crystal & symmetry & case & theory & remark & result & measured \\
\hline
SnAg & Pmma & fixed AgAl cell & PBEsol & - & average nearest-neighbor distance 2.740 Å; mean distance d_avg of the 12 nearest atoms from the Sn site 2.841 Å & - \\
Zr4S2Se5Te & P3m1 & fixed Sn4S2Se5Te cell & HISS+SOC & - & computed E_gap 0.00 eV & - \\
MgCd2S2Se & I-4m2 & - & PET-OMAD-S (machine-learned potential) & without LO-TO splitting & top zone-centre optical mode 333 cm^-1 & - \\
ZnIr2La2 & Immm & - & r²SCAN & - & electron-phonon coupling strength λ 0.876; electron mean free path (EMFP) at room temperature 3.285 nm & - \\
CdAgPO4 & I-4 & fixed NaCdPO4 cell & r²SCAN0 & - & computed E_gap 4.12 eV & - \\
Li2SrO2 & I41/amd & - & AFQMC & - & E_coh 4.318 eV/atom & - \\
Y2PtAg & Amm2 & - & PBEsol & - & B_0 92 GPa & - \\
AlInAsSb & P-4m2 & - & HLE17 & - & computed direct gap E_g,dir 0.423 eV & - \\
Pb2CdMgSb4 & I-4 & - & PBEsol & - & cell volume per atom 35.9 Å³/atom & - \\
SrMg2InSn & I4mm & - & HSE06 & - & B_0 41 GPa & - \\
TaNiCuSi2 & I-4m2 & - & SevenNet-0 (machine-learned potential) & - & elastic constant C11 87.33 GPa; elastic constant C12 310.8 GPa; elastic constant C13 165.1 GPa; elastic constant C33 237.4 GPa; elastic constant C44 34.12 GPa & - \\
Rb2LiTeF & P4/mmm & - & PBEsol+D3 & - & E_f -1.69 eV/atom & - \\
AlAu & P6/mmm & - & PBEsol & - & cell volume per atom 19.1 Å³/atom & - \\
pyrite-type NiS2 & Pa-3 & - & PBEsol & - & B_0 125 GPa & bulk modulus = 109 GPa (vaesite, isothermal, linear P-V fit to 4 GPa, static compression) \\
Hf2MoSiC4 & P3m1 & +2.25% uniaxial strain along [1-100], other dimensions held & r²SCAN+SOC & - & average DOS within approximately ±0.2 eV of the Fermi level 0.286 states/eV per atom & - \\
IrCoAl2 & Fm-3m & - & MACE-MPA-0 (machine-learned potential) & - & cell volume per atom 12.8 Å³/atom & - \\
Sr2CdP2 & Cmc21 & - & LDA & - & computed direct gap E_g,dir 0.738 eV & - \\
FeGe2 & I4/mcm & -1.6% uniaxial strain along [001] & PBEsol & - & average DOS within approximately ±0.2 eV of the Fermi level 0.461 states/eV per atom; spin polarization near E_F -25.09 %; maximum atom-resolved spin moment 1.200 Bohr magnetons; strain-induced change in total energy 3.015 meV per atom; uniaxial stress σ (positive in tension) -4.490 GPa & unstrained FeGe2 (I4/mcm): ordered moment = 1 μB (for Fe, 4.2 K, approximate) \\
Au4Mn & I4/m & - & BEEF-vdW & - & E_f -0.09 eV/atom & - \\
cubic ZrBaO3 & - & shear strain of +3% between the [110] and [001] directions & SG4 & - & lowest optical-branch frequency at the BZ center (negative for an imaginary mode) 76.63 cm^-1; orientationally averaged electronic relative permittivity ε_r,∞ 4.943; n_avg (long-wavelength limit, mean over directions) 2.223 & unstrained ZrBaO3 (Pm-3m): electronic permittivity = 4 \\
ZnPdF4 & I-4 & - & PBEsol & - & lowest optical-branch frequency at the BZ center (negative for an imaginary mode) 107.5 cm^-1 & - \\
Ca4SbTe2Cl & I4/mmm & - & r²SCAN & - & lowest optical-branch frequency at the BZ center (negative for an imaginary mode) 32.43 cm^-1; orientationally averaged electronic relative permittivity ε_r,∞ 5.937; n_avg (long-wavelength limit, mean over directions) 2.437 & - \\
GaAl4Pt & P4/mmm & - & mBEEF & - & E_f -0.56 eV/atom & - \\
Al2Te5 & Cmc21 & - & rVV10 & without LO-TO splitting & top zone-centre optical mode 358 cm^-1 & - \\
BeO & I4/m & (001) biaxial strain, ε = +4.5% & r²SCAN50 & - & computed direct gap E_g,dir 10.98 eV & unstrained BeO (wurtzite, P63mc): band gap = 10.6 eV \\
1T-ZrTe2 & - & +3% [11-20] uniaxial strain, lateral dimensions fixed & HSEsol & - & average DOS within approximately ±0.2 eV of the Fermi level 0.112 states/eV per atom & - \\
AlGaN2 & Cm & - & SevenNet-l3i5 (machine-learned potential) & - & cell volume per atom 11.2 Å³/atom & - \\
RbAuF6 & R-3 & - & RS-DDH & - & computed E_gap 6.72 eV & - \\
Ti4AuC2S & P-6m2 & - & r²SCAN & - & density 7.000 g/cm³; average nearest-neighbor distance 2.269 Å; cell length a 3.135 Å; unit-cell edge length c 12.39 Å; mean distance d_avg of the 3 nearest atoms from the Ti site 2.139 Å & - \\
K2ZrH6 & P-62m & - & PBEsol & - & E_f -0.39 eV/atom & - \\
Al4HgSb4S & R3m & - & r²SCAN & - & Debye temperature Θ_D from the average sound velocity 266.6 K & - \\
Zn2Ca2O2SeTe & P3m1 & - & PBEsol & - & conduction-band effective mass 0.20 m₀ & - \\